- C$_{10}$H$_{24}$N$_{2}$NiO$_{6}$ (C2, #5): r²SCAN+rVV10 (remark: doubtful: two programs disagree under rVV10) cell volume per atom 8.5 A^3/atom [experimental value: volume = 8.98 Å³/atom (293 K, diffraction)]
- C6H12N2O4 (P-1), at 4 GPa: MACE-MPA-0+D3(BJ) (machine-learned potential) cell volume per atom 7.4 A^3/atom [experimental value: C6H12N2O4 (P-1) at ambient pressure: volume = 8.17 Å³/atom (120 K, diffraction)]
- TaAl (P4/mmm, #123): DFT-PBEsol cell volume per atom 16.4 A^3/atom
- KBrF$_{6}$ (R-3m, #166): DFT (LDA) cell volume per atom 13.6 A^3/atom